DFT results

## NaCl-type magnesium telluride, at p = 3 GPa
r2SCAN+SOC results
computed band gap: 0.74 eV
measured: MgTe (phase not stated) at ambient pressure: band gap 3.6 eV

## Hf2ZrSiO8 (P-4m2), at 1.5 GPa
DFT (LDA) results
computed band gap: 1.60 eV

## Hg4SSeTe2 (P4/mmm), on the lattice of Cd4SSeTe2
RPBE results
density of states within about 0.2 eV of the Fermi level: 0.519 states/eV per atom

## C2GeSn3 (Cmc21, orthorhombic)
DFT (PBEsol) results
formation energy: 0.70 eV per atom

## Ge5Si4Sn (I-4m2, tetragonal), +3% (001) biaxial strain, out-of-plane dimension fixed
GFN1-xTB (tight binding) results
remark: doubtful: the gap is so narrow that the bands may be inverted
hole mass (harmonic mean over directions): 0.113 m_e

## GeSc2Te4 (Cccm)
TPSS results
remark: doubtful: it includes the strain energy of another functional's geometry
energy relative to the I-4m2 order: 12.33 meV/atom

## 3R-tungsten disulfide, (0001) plane strained biaxially by -1.5%
r2SCAN+D3(BJ) results
lowest optical phonon at the zone centre (negative if imaginary): 303.8 cm⁻¹
mean electronic relative permittivity: 10.59
long-wavelength refractive index (mean over directions): 3.254
birefringence (extraordinary less ordinary index): -1.226
measured: WS2 (P63/mmc): size of the birefringence 1.31 (roughly, optically negative, for light of 1,550 nm, by spectroscopic ellipsometry, on exfoliated multilayer flakes); unstrained WS2 (3R, R3m): electronic permittivity 19 (in the basal plane, 298 K, derived from reflectance at 0.83 um); unstrained WS2 (P63/mmc): refractive index 3.75 (at 1550 nm, in the basal plane, spectroscopic ellipsometry)

## RuAl2 (I4/mmm), -1% biaxial strain in the (001) plane
DFT (PBEsol) results
lowest optical phonon at the zone centre (negative if imaginary): 255.5 cm⁻¹